{"formula": "gray tin (tin)", "xc": "GFN1-xTB (tight binding)", "Hill shear modulus [GPa]": 17.43, "isotropic Young's modulus in the Voigt–Reuss–Hill (VRH) scheme [GPa]": 47.58, "elastic stiffness constant C11 [GPa]": 74.51, "elastic stiffness constant C12 [GPa]": 50.86, "elastic stiffness constant C44 [GPa]": 22.61, "ν_H": 0.365, "experiment": "C11 = 69 GPa (semiconducting form), C12 = 33 GPa (inelastic neutron scattering data), C44 = 32 GPa (inelastic neutron scattering data); Sn (I41/amd): shear modulus = 19 GPa (single crystal), Young's modulus = 49.9 GPa (cast), Poisson's ratio = 0.36"}
{"formula": "rock-salt zirconium carbide", "xc": "PET-OMAD-S (machine-learned potential)", "Hill shear modulus [GPa]": 141.9, "isotropic Young's modulus in the Voigt–Reuss–Hill (VRH) scheme [GPa]": 352.9, "elastic stiffness constant C11 [GPa]": 493.6, "elastic stiffness constant C12 [GPa]": 97.27, "elastic stiffness constant C44 [GPa]": 113.2, "ν_H": 0.244, "experiment": "shear modulus = 165 GPa (NaCl type), Young's modulus = 407 GPa (single crystal), C11 = 472 GPa (single crystal, 298 K, carbon-deficient, ZrC0.89 to ZrC0.94), C12 = 98.7 GPa (cubic, single crystal, 298 K), C44 = 159.3 GPa (cubic, single crystal, 298 K), Poisson's ratio = 0.19 (298 K)"}
{"formula": "monoclinic ordered Sc0.625In0.25Ga0.125N", "sg": "Cm, no. 8", "xc": "PET-OMAD-S+D3(BJ) (machine-learned potential)", "Hill shear modulus [GPa]": 128.7, "isotropic Young's modulus in the Voigt–Reuss–Hill (VRH) scheme [GPa]": 319.6, "ν_H": 0.242, "longitudinal sound velocity v_l (polycrystalline) [km s⁻¹]": 7.946, "transverse wave speed c_T in a polycrystalline solid [km s⁻¹]": 4.637, "Debye temperature from elastic constants [K]": 687.8}
{"formula": "orthorhombic ordered In0.5Al0.5P0.5As0.5", "sg": "Pmm2, no. 25", "xc": "PBEsol", "Hill shear modulus [GPa]": 34.88, "isotropic Young's modulus in the Voigt–Reuss–Hill (VRH) scheme [GPa]": 89.70, "ν_H": 0.286, "Vickers hardness (empirical model) [GPa]": 5.267, "longitudinal sound velocity v_l (polycrystalline) [km s⁻¹]": 5.212}
{"formula": "2H-silicon carbide", "sg": "P6_3mc, no. 186", "case": "starting prototype: wurtzite", "xc": "PET-OMat-S (machine-learned potential)", "Hill shear modulus [GPa]": 186.4, "isotropic Young's modulus in the Voigt–Reuss–Hill (VRH) scheme [GPa]": 431.0, "total energy with respect to the Imm2 structure [meV per atom]": -335.8, "experiment": "SiC (hexagonal (α)): shear modulus = 192 GPa (ceramic, 293 K, high purity, hot-pressed powder); SiC (α, P63mc): Young's modulus = 490 GPa (single crystal, whisker, tensile modulus along whisker axis)"}
{"formula": "In3Ga2P5", "sg": "R3m", "xc": "GFN1-xTB (tight binding)", "Hill shear modulus [GPa]": 30.50, "isotropic Young's modulus in the Voigt–Reuss–Hill (VRH) scheme [GPa]": 79.92, "elastic stiffness constant C11 [GPa]": 112.2, "elastic stiffness constant C12 [GPa]": 47.51, "elastic stiffness constant C13 [GPa]": 45.21, "elastic stiffness constant C33 [GPa]": 132.9}
{"formula": "rhombohedral ordered In0.5Ga0.5P0.5Sb0.5", "sg": "R3m, no. 160", "case": "at 3 GPa", "xc": "MACE-MPA-0 (machine-learned potential)", "Hill shear modulus [GPa]": 25.65, "isotropic Young's modulus in the Voigt–Reuss–Hill (VRH) scheme [GPa]": 68.60, "elastic stiffness constant C11 [GPa]": 110.8, "elastic stiffness constant C12 [GPa]": 53.35, "elastic stiffness constant C13 [GPa]": 44.46, "elastic stiffness constant C33 [GPa]": 126.0}
{"formula": "monoclinic ordered Sn0.1Ge0.8Si0.1", "sg": "Cm, no. 8", "xc": "SevenNet-0 (machine-learned potential)", "Hill shear modulus [GPa]": 13.03, "isotropic Young's modulus in the Voigt–Reuss–Hill (VRH) scheme [GPa]": 35.73, "ν_H": 0.372, "Vickers hardness (empirical model) [GPa]": 1.967, "longitudinal sound velocity v_l (polycrystalline) [km s⁻¹]": 3.593, "transverse wave speed c_T in a polycrystalline solid [km s⁻¹]": 1.624}